First-principles data

MnO6Ti2 in C2/m / r²SCAN+U / formation energy per atom -2.70 eV per atom
AsGaSZn in R3m / AMSET without the carriers' screening of phonons (r²SCAN's bands fitted to HSE06's, with spin-orbit coupling) / ratio of POP to total scattering rate for holes in the pristine crystal at T = 600 K 94 % / best-to-worst-axis S²σ ratio at 600 K from AMSET, at the hole concentration that maximises the best-axis S²σ 18.0 / maximum p-type power factor along the best axis at 600 K from AMSET 19.1 μW/(cm K²) / σ (p = 10¹⁹ cm⁻³, 600 K, AMSET) 62 S/cm / μ_p from AMSET at 600 K and 10¹⁹ holes/cm³ 39 cm² V⁻¹ s⁻¹
barium antimonate in P-31m, gap: HSE06, wavelength: 589, thickness: 500 / r²SCAN / calculated Kane parameter E_p for the transition across the lowest direct bandgap 0.01 eV
ordered Cd0.8Zn0.2Te in I-4 / r²SCAN / mass density 5.67 g/cc / E_compound − E_competing phases 3 meV atom⁻¹ / crystal binding energy relative to isolated atoms 2.28 eV per atom
CdZn3S4 in I-42m / HSE / calculated min. direct gap 2.94 eV [measured: Cd0.25Zn0.75S (alloy, P63mc): band gap = 3.2 eV (film, optical absorption)]
AsSbTe3 in C2/m, temperature: 900, bands: hse06, carriers: holes, doping: 19 / strained cells' stresses (r²SCAN+rVV10) / longitudinal modulus used as AMSET input 48 GPa
Au2Li3Mg in C2/m, (001) surface plane / r²SCAN / E_surf 0.58 J/m2
Ga3Mn5 in Cmmm / Meep, on r²SCAN / WGP ER (λ = 248 nm) 27.6 dB / WGP transmittance at 248 nm 47 %
GaO9Ta3 in Pmc21, (100) surface plane / r²SCAN / E_vac − E_VBM 7.71 eV
Ge6La2Mn6Sr in I4/mmm / r²SCAN / formation energy per atom -0.60 eV per atom
cubic perovskite strontium chromite / r²SCAN / intermediate principal plasma energy normalized to the largest 0.36 / integrated solar absorptance A_sol of an optically flat surface 71 % / luminous transmittance in daylight (10 nm film) 61 % / −Re(ε)/Im(ε) at a wavelength of 633 nm 0.00 / R at 633 nm 21 % / average interband ε_2 from 800 to 2500 nm 0.8
Be2MgP2 in P-3m1 / Boltzmann equation in the hybrid HSE06 / proportion of lattice thermal conductivity due to interband phonon tunnelling at room temperature (Boltzmann transport, HSE06) 1.32 % / ratio of maximum to minimum directional lattice thermal conductivity at room temperature from the Boltzmann transport equation with HSE06 1.42 / HSE06-BTE phonon thermal conductivity at room temperature, minimised over all directions 10.95 W/mK / avg. phonon linewidth/frequency (300 K, BTE, HSE06) 1.06 % / average lattice thermal conductivity at room temperature (HSE06) 14.0 W/mK
Nb2O6Ra in C2221 / r²SCAN / mass density 6.59 g/cc / E_compound − E_competing phases -71 meV atom⁻¹ / crystal binding energy relative to isolated atoms 6.57 eV per atom
NSnZr2 in P63/mmc / GGA-PBEsol / formation energy per atom -1.27 eV per atom
TlGaTe2 in I4/mcm, element: Tl / r²SCAN, harmonic / lowest zone-centre optical mode frequency calculated with r2SCAN (negative if imaginary) 17 cm^-1 / highest optical phonon frequency at the Gamma point calculated with r2SCAN without LO/TO splitting 225 cm^-1 / ω_min at cell-doubling q-points (r2SCAN, negative if imaginary) 12 cm^-1 / phonon ω_min (r2SCAN, negative if imaginary, else 0) 0 cm^-1 / maximum phonon frequency (r2SCAN) 225 cm^-1 / average phonon frequency (r2SCAN) 93 cm^-1
dimolybdenum carbide in P-31m / r²SCAN / formation energy per atom -0.12 eV per atom [measured: Mo2C (phase not stated): formation enthalpy = -10.9 kcal/mol (298 K)]